| formula | space group | system | functional | remark | result | measured |
|---|---|---|---|---|---|---|
| zirconium telluride Zr2Te | P63/mmc | on the lattice of Ti2Te | PET-OMat-S (machine-learned potential) | - | elastic constant C44 92.76 GPa; Hill-averaged Poisson ratio 0.358; longitudinal wave velocity of the polycrystalline aggregate 5.668 km s⁻¹; transverse wave speed c_T in a polycrystalline solid 2.663 km s⁻¹; Debye characteristic temperature from elastic data 327.3 K | - |
| ScCoBC | Pmm2 | - | r²SCAN+rVV10 | - | V/N 11 A^3/atom | - |
| IrGa intermetallic | Pnma | - | DFT (r2SCAN) | - | V/N 15 A^3/atom | IrGa (Pm-3m): volume 13.55 Å³/atom (diffraction) |
| BaVAs2O8 | C2/m | at 10 GPa | DFT (r2SCAN) | - | lattice constant a 7.667 angstrom; unit-cell parameter b 5.376 angstrom; cell parameter along the c axis 7.364 angstrom; theoretical density 5.160 g/cm3; nearest-neighbor distance averaged over all atoms 1.779 angstrom; distance from oxygen to the closest atom in its first coordination shell 1.659 angstrom | - |
| C12H8AuN5O3 | C2 | +1.5% biaxial strain in the (001) plane | r²SCAN+D4+SOC | - | V/N 12 A^3/atom | - |
| 4H-silicon carbide | - | - | GFN1-xTB (tight binding) | - | arithmetic mean of the Voigt and Reuss shear moduli 135.0 GPa; E_Hill 331.8 GPa; elastic constant C11 398.6 GPa; elastic constant C12 124.5 GPa; elastic constant C13 83.30 GPa; elastic constant C33 454.7 GPa | Young's modulus 440 GPa (mixed 4H and 6H, ceramic, 1 wt% C added, 0.22 wt% O in powder, mainly 6H), C11 502 GPa (hexagonal (4H, 6H), single crystal, one value given for both 4H and 6H), C12 95 GPa (hexagonal (4H, 6H), single crystal, one value given for both 4H and 6H), C13 52 GPa (4H, 300 K), C33 553 GPa (4H, 300 K); SiC (phase not stated): shear modulus 168 GPa (298 K) |
| rubidium magnesium manganese fluoride Rb2MgMnF6 | P4/mmm | +1.5% biaxial strain in the (001) plane | DSH | not the ground state | net magnetization 0.5 μ_B/atom | - |
| RhAgCuAl5 intermetallic | P3m1 | - | hybrid DFT (HSE06) | doubtful: it includes the strain energy of another functional's geometry | enthalpy of formation -0.4 eV per atom | - |
| CsHgTlCl6 | P312 | - | DFT-PBEsol | - | elastic constant C33 15.10 GPa; elastic constant C44 5.63 GPa; Hill-averaged Poisson ratio 0.374; longitudinal wave velocity of the polycrystalline aggregate 2.263 km s⁻¹; transverse wave speed c_T in a polycrystalline solid 1.016 km s⁻¹; Debye characteristic temperature from elastic data 105.0 K | - |
| C15H15N3O2 | P-1 | at 4 GPa | HISS | - | computed E_g (direct) 2.097 eV; direction-averaged hole mass m_h (harmonic mean) 1.913 m₀ | - |
| Sr2CoPd3Ge4 | P-4m2 | - | DFT (r2SCAN) | - | net magnetization 0.1 μ_B/atom | - |
| LiLu2NbO6 | P21/c | -1.6% biaxial strain in the (010) plane | hybrid DFT (HSE06) | - | V/N 11 A^3/atom | - |